Simulation summary

[HSE06] NaFeSe3 (R-3): formation energy per atom = -0.4 eV atom⁻¹
[MACE-MPA-0 (machine-learned potential)] SrCdOSe (P63mc): atomic volume = 24 Å³ per atom
[PBEsol] ordered Mg0.2Hg0.8Te (R3m): lowest ω_opt(Γ) (< 0 if imaginary) = 15.84 cm-1, lattice thermal conductivity (κxx + κyy + κzz)/3 at 300 K = 1.456 W/mK, lattice thermal conductivity perpendicular to the c axis at 300 K = 1.704 W/mK, direction-averaged lattice contribution to the thermal conductivity at 300 K with every element isotopically pure = 1.463 W/mK
[r2SCAN] Zn2Sb2O7 (C2/c), in the unit cell of Zn2V2O7: lowest ω_opt(Γ) (< 0 if imaginary) = 47.36 cm-1, average electronic part of the relative permittivity = 4.008, orientationally averaged refractive index in the long-wavelength limit = 2.002
[PET-OMat-S (machine-learned potential)] Cs2TiF6 (P-3m1): atomic volume = 20 Å³ per atom [experiment: volume = 18.59 Å³/atom (295 K, diffraction)]
[r2SCAN] Cd2Hg3S3Se2 (Imm2), (001)-plane biaxial strain: -2.4%: longest Hg–X distance (X = first-shell neighbor) = 2.655 Å, lattice strain perpendicular to the (001) planes = 3.586 %
[PBEsol] ScIrGa2 (Cmcm): computed Eg = 0.0 eV
[rev-vdW-DF2] Mg2Ga2Se3Te2 (P-3m1): formation energy per atom = -0.8 eV atom⁻¹
[r2SCAN] ordered CdS0.5Se0.5 (I41/amd), (001)-plane biaxial strain: -0.75%: E(ε) − E(0) = 1.071 meV/atom, half-trace of the in-plane stress tensor (compression negative) = -1.078 GPa
[HSE06] WNbMo4 (P-3m1) (remark: without LO-TO splitting): top zone-centre optical mode = 258 cm-1
[PET-MAD-S 1.6 (machine-learned potential)] SrAgPt2Sn (I-4m2): formation energy per atom = -0.6 eV atom⁻¹
[PBEsol] In3GaP3Sb (R3m), in the unit cell of In3GaAs3Sb (remark: without LO-TO splitting): top zone-centre optical mode = 314 cm-1
[PBEsol] BaMgAsBr (P4/nmm) (remark: without LO-TO splitting): top zone-centre optical mode = 267 cm-1
[DD-r²SCANH] CsK2YNb2O8 (P-3m1): computed Eg = 7.7 eV
[HSE06] HfZr3CN3 (Pm-3m): formation energy per atom = -1.7 eV atom⁻¹
[HSE06] AgAuAl2O4 (P-6m2): computed Eg = 1.6 eV
[HSE06] AgGa2SbTe2 (I-4m2): computed Eg = 0.4 eV
[DD-r²SCANH] CaTa2O6 (C2/m): computed Eg = 7.1 eV [experiment: CaTa2O6 (phase not stated): band gap = 4.0 eV]
[SevenNet-l3i5 (machine-learned potential)] Nb5Cr (Cmmm), (010)-plane biaxial strain: -1.2%: lowest ω_opt(Γ) (< 0 if imaginary) = 97.66 cm-1
[HSE06] ordered Hf0.5Ti0.5N (I41/amd): formation energy per atom = -1.8 eV atom⁻¹
[LDA] PbZnS2 (Pmn21) (remark: doubtful: the gap is so narrow that the bands may be inverted): reciprocal of the direction-averaged inverse hole effective mass = 0.295 m_0
[MACE-MPA-0 (machine-learned potential)] ScZr3Sn2 (P-4m2): lowest ω_opt(Γ) (< 0 if imaginary) = 59.99 cm-1
[LDA] Si2Ge3C (Imm2), at a pressure of 10 GPa: computed Eg = 0.0 eV
[PBEsol] Rh5Pt (P4/mmm): electron-phonon resistivity at 300 K = 6 μΩ-cm
[r2SCAN] D03 Fe3Ge (remark: doubtful): mass per unit volume = 8.373 g/cm³, ⟨dNN⟩ = 2.492 Å, mean Fe-site bond distance (CN = 12) = 2.620 Å
[SCAN+rVV10] BaAlAs2O8 (P-3m1): formation energy per atom = -2.1 eV atom⁻¹
[rMS-RPBEl] CaCuNiP2 (I-4m2): density of states within about 0.2 eV of the Fermi energy = 0.267 states/eV per atom
[SevenNet-0 (machine-learned potential)] LaAu2InO4 (P-3m1): formation energy per atom = -1.6 eV atom⁻¹
[RPA@r²SCAN] TiIrRhPt (Pmmm): enthalpy of mixing ΔH_mix from the P4/mmm end members TiIrPt2 and TiIrRh2 = -37.99 meV/atom
[mBEEF] Ca2SbPtN2 (Pmmm): density of states within about 0.2 eV of the Fermi energy = 0.366 states/eV per atom
[r2SCAN] B2NP (P-4m2), at 4 GPa: unit-cell parameter a = 2.888 Å, cell length c = 8.122 Å, mass per unit volume = 3.266 g/cm³, ⟨dNN⟩ = 1.741 Å, shortest N–neighbor distance in the first coordination shell = 1.666 Å, longest N–X distance (X = first-shell neighbor) = 1.680 Å
[PBEsol] In2BNP2 (Cm): computed Eg = 0.0 eV